DFT results

Within DFT (r2SCAN), Au1 Rh2 Zr1 [P4/mmm] is found to have a ħω_p (intraband, unscreened) of 4.31 eV, a lowest principal unscreened plasma frequency of 4.04 eV, a lowest plasmon energy of 12.53 eV, a solar energy absorption of an opaque layer of 44 %, a visible light transmission (VLT) through a 10 nm film of 11 % and a width of the hyperbolic region of 0.00 eV.

K4 Pu3 S8 Th1 [R-3m] was studied in r²SCAN+rVV10, where its average volume per atom equals 27 Å³/atom.

Within DFT (r2SCAN), Cu1 O7 P2 Pd1 [C2/c] is found to have a me* (6° from [101]) of 1.5 m_e, a me*[010] of 2.7 m_e and a me* (20° from [10−1]) of 3.1 m_e.

Within DFT (r2SCAN), Bi3 Fe2 [R-3c] is found to have an iron electric field gradient (Vzz) of -4.54 ×10²¹ V/m², an asymmetry parameter η of the Fe EFG tensor of 0.00, a bismuth electric field gradient (Vzz) of 50.1 ×10²¹ V/m², an asymmetry parameter η of the Bi EFG tensor of 0.35, a Bi quadrupolar coupling constant CQ (absolute value) of 512 MHz and a Bi NQR frequency ν_NQR (highest line) of 84.4 MHz.

Within r²SCAN+rVV10 shifted to the HSE06 gap, Ge1 Te6 Ti1 [C2/m] is found to have a calculated absorption onset energy minus bandgap of 0.25 eV, a lowest photon energy with direct absorption coefficient α_dir ≥ 10 μm⁻¹ of 1.02 eV, a direct contribution to the absorption coefficient at 589 nm of 55 per μm and an ideal solar cell efficiency η (thickness L = 0.5 μm, direct absorption) of 14.7 %.

Within DFT (r2SCAN), half-Heusler GdPtSb is found to have a net magnetization of 0.0 Bohr magnetons per atom.

When InMo3Se3 (P63/m) is measured, the band gap is 0 eV (a metal, no gap). Within hybrid DFT (HSE06), InMo3Se3 [P63/m] is found to have a calculated band gap with SOC of 0.00 eV.

Bi1 O10 V5 [C2/m] was studied in r²SCAN+U, where its formation enthalpy equals -2.3 eV/atom.

Within DFT (r2SCAN), YAl2 (yttrium dialuminide) [P63/mmc] is found to have a small-sphere absorption in water over the 400–700 nm range of 11 μm²/μm³ and a small-sphere absorption in water over the 700–1350 nm range of 5.2 μm²/μm³.

As1 Hg1 P1 [C2] was studied in r²SCAN+rVV10, where its second-order elastic constant C46 equals 0.6 GPa.

Ag1 F4 Y1 [Pnma] was studied in DFT (r2SCAN), where its electron effective mass along the a axis equals 0.64 m_e, its me*[010] equals 0.65 m_e and its me* along c equals 0.83 m_e.

Al3 Bi5 Br12 [R-3c] was studied in r²SCAN+rVV10, where its energy above the hull (EAH) equals 14 meV per atom, its cohesion energy equals 2.99 eV/atom, its mass per unit volume equals 5.17 g/cm3 and its E_form (SOC) equals -0.906 eV/atom.

Within DFT (r2SCAN), Au2 Ba1 Pd1 [R-3m] is found to have an average volume per atom of 26 Å³/atom.

NaNpCl5 [C2/c] was studied in r²SCAN+U, where its spin splitting between the valence band edges equals 0.50 eV and its opposite-spin CBM relative to the overall CBM equals 0.81 eV.

NiCO4 [P21] was studied in r²SCAN+U, where its shear modulus equals 34.0 GPa, its Young modulus equals 88.9 GPa, its transverse contraction ratio equals 0.31, its mass per unit volume equals 3.56 g/cm3, its K equals 72.4 GPa and its universal anisotropy factor AU equals 0.96.

Ca3 Ge4 [P63/m] was studied in DFT (r2SCAN), where its Ge–Ge nearest-neighbor distance equals 2.49 Å and its nearest-neighbour bond length d(Ca–Ge) equals 2.98 Å.